Simulation summary

HSE06 hybrid DFT run on HfZrTiO6 (Imm2) finished: computed minimum direct band gap = 3.249 eV
DFT (PBE) run on Cu2ZnO4 (I41/amd), +2% biaxial strain in the (110) plane finished: computed minimum direct band gap = 0.532 eV
HSE06@PBE run on ordered GaSe0.625S0.375 (P3m1) finished: computed minimum direct band gap = 1.606 eV
HSE06@PBE run on Rb2Au2Zr2PN3 (Fmm2) finished: computed minimum direct band gap = 1.089 eV
DFT (PBEsol) run on cubic BaZrO3 (Pm-3m), +1.5% uniaxial strain along [001] finished: computed minimum direct band gap = 3.237 eV [measured: unstrained BaZrO3 (cubic perovskite, Pm-3m): smallest direct gap = 4.86 eV (UV-visible transmittance)]
DFT-LDA run on ordered In0.5Ga0.5Se (I222), +1.2% biaxial strain in the (001) plane (remark: doubtful: the gap is so narrow that the bands may be crossed or inverted) finished: computed minimum direct band gap = 0.035 eV
GW (G0W0 from PBE) run on Na3OI (Pm-3m), -2.4% biaxial strain in the (001) plane finished: computed minimum direct band gap = 3.352 eV
DFT (PBEsol) run on In2GaAlO6 (R3), +3% biaxial strain in the (10-10) plane finished: computed minimum direct band gap = 1.924 eV